Calculated properties

| crystal | space group | case | theory | remark | result |
|---|---|---|---|---|---|
| perovskite HfSrS3 | - | (100)-oriented surface | DFT-r2SCAN | - | surface energy 0.65 J/m2 |
| La5Ge3C | P6_3/mcm, #193 | (11-22)-oriented surface | DFT-r2SCAN | - | surface energy 0.80 J/m2 |
| Al2BiLaO6 | Cmc2_1, #36 | - | DFT-HSE06 | - | calculated electronic band gap 5.19 eV |
| Pt2Ir5Mo | R-3m, #166 | - | DFT-r2SCAN | - | density ρ 20.60 g cm⁻³; decomposition energy (negative if stable) 29 meV atom⁻¹; E_coh 6.74 eV atom⁻¹; total density of states (TDOS) at EF 0.90 per eV per atom |
| CaCuGe3 | Pm-3n | (110) surface, another cut | DFT-r2SCAN | perhaps lowered by a distortion | surface energy 0.48 J/m2 |
| Ti8ScN9 | I4/mmm, #139 | (001)-oriented surface | DFT-r2SCAN | - | workfunction 2.64 eV |
| W2Zr5Ba8O24 | Cmmm, #65 | - | DFT-r2SCAN | - | magnetization M 0.00 μB per atom |
| IrMnHf2 | Fm-3m, #225 | (111)-oriented surface, NM calculation | DFT-r2SCAN | - | surface energy 2.89 J/m2 |
| trirutile-type Ta2NiO6 | - | - | DFT-r2SCAN | - | E_f -2.69 eV atom⁻¹ |
| Ir4Zr2Li3Te12 | P2/m, #10 | - | r2SCAN+D4 | - | incompressibility 51 GPa |
| V5K3O14 | P31m, #157 | ion: Cu, by: interstitial, directions: 1 | a learned potential (on structures that it relaxed and DFT didn't) | - | MLIP migration barrier of interstitial Cu along the lowest-energy path 1.19 eV |
| BeK2S2 | Ibam, #72 | (110)-oriented surface | DFT-r2SCAN | - | surface energy 0.28 J/m2 |
| Sn2Li2TeSe2 | R-3m, #166 | - | HSE06 with spin-orbit coupling | - | calculated electronic band gap 0.95 eV |
| Sr7Ru12O36(O2)2 | C2/m | - | DFT-HSE06 | - | calculated direct band gap 1.82 eV |
| LiMgHf2B5 | R-3m | - | DFT-r2SCAN | - | G-modulus 81 GPa; Young modulus 189 GPa |
| WPt2 | Immm | neutral Pt vacancy | r2SCAN with the RPA's correction | - | RPA-corrected platinum vacancy formation energy 2.77 eV |
| TaCrO4 | I4_1md, #109 | (100)-oriented surface | r2SCAN+rVV10 | - | surface energy 1.39 J/m2 |
| wadeite-type TiK2Si3O9 | - | (10-10)-oriented surface, slab: large | the study of adsorption in HSE06 (starting from r2SCAN's structures) | - | energy of adsorption of OH from the Heyd–Scuseria–Ernzerhof (HSE06) functional 1.58 eV |
| ordered Hf0.5Ti0.5O2 | P2/c, #13 | (010)-oriented surface | DFT-r2SCAN | - | surface energy 1.36 J/m2 |
| PdO2 | C2/m, #12 | - | DFT-r2SCAN | - | calculated direct band gap 1.14 eV |
| GaCa4 | Pbcm, #57 | - | DFT-r2SCAN | - | E_f -0.21 eV atom⁻¹ |
| Ga2Ca3As2S2 | R-3m, #166 | - | DFT-HSE06 | - | calculated electronic band gap 1.40 eV |
| Hf12Nb37Ge23 | Pm | - | DFT-r2SCAN | - | incompressibility 172 GPa |
| Y3K2BO4N2 | R-3m, #166 | - | PBEsol ΔSCF, scaled to measurement | - | estimated lowest 4f→5d absorption energy of Ce³⁺ 2.45 eV |